Calculated properties

lithium metaphosphate (LiPO₃) in Aem2 by HSE → calculated band gap 7.45 eV
Sn₅Pt₅Zr₂Th₃ in C2 by HSE → calculated band gap 1.11 eV
V₄CP₃ in P6₃/mmc by r²SCAN → calculated band gap 0.00 eV
LaTlTe₂ in Fm3̄m by HSE → calculated band gap 1.04 eV
AuLiSe in Cmcm by HSE → calculated band gap 2.35 eV
HgCdAsBr in Pmma by HSE → calculated band gap 2.01 eV
orthorhombic potassium perchlorate by DD-r²SCANH → calculated band gap 11.24 eV; vs experiment: band gap = 6.0 eV (approximate value)
NbYCa₂O₆ in R3 by r²SCANh → calculated band gap 5.49 eV
KAu2As4 in I4/mmm by r²SCAN → calculated band gap 0.00 eV
HfMgK₂S₄ in P2/m by r²SCAN+rVV10 → calculated band gap 1.72 eV
beryllium chloride (BeCl₂) in I4̄3m by r²SCAN0 → calculated band gap 9.18 eV
calcium ferrate(IV) (CaFeO₃) in R3̄c by r²SCAN → calculated band gap 0.00 eV
PtK₄O₂ in R3̄m by HSE → calculated band gap 2.27 eV
ZnPb₂F₆ in I4/mmm by HSE → calculated band gap 5.40 eV
RhNbK₂P₂ in Ibam by r²SCAN+rVV10 → calculated band gap 0.00 eV
sodium tetrafluoroborate (NaBF₄) in P2₁/m by HSE → calculated band gap 10.36 eV
RuMg₂Y₄Si₃ in Immm, treated as non-magnetic by r²SCAN → calculated band gap 0.00 eV
GdCa₃SbTe₃ in Pm3̄m by r²SCAN → calculated band gap 0.00 eV
LuPS in Pnma by r²SCAN → calculated band gap 0.00 eV
Li4H2B4O9 in C2 by DD-r²SCANH → calculated band gap 11.02 eV
Co3Cr2F15 in Pnma by r²SCAN+U → calculated band gap 1.09 eV
VBeCaN₃ in P2₁ by HSE → calculated band gap 2.95 eV
CrTi₅Si₄ in P4/m, treated as non-magnetic by r²SCAN → calculated band gap 0.00 eV
TiU₂BaN₅ in Immm by r²SCAN → calculated band gap 0.00 eV
Cs₂AsF₅ in Cmcm by HSE → calculated band gap 6.53 eV
RaAcCuSe3 in Cmcm by HSE → calculated band gap 2.33 eV
α-bismuth triborate by HSE → calculated band gap 5.09 eV; vs experiment: band gap = 4.55 eV (single crystal)
K3Ag3Sb2 in R-3m by HSE → calculated band gap 1.66 eV
LaB₂O₄Cl in P1̄ by HSE → calculated band gap 6.66 eV
V₂Rb₂HCl₅ in Amm2 by r²SCAN+U+rVV10 → calculated band gap 3.04 eV
Sc₅Lu₆TlO₁₈ in P1 by HSE → calculated band gap 4.67 eV
TiThSr₂O₆ in P2₁/c by HSE → calculated band gap 4.65 eV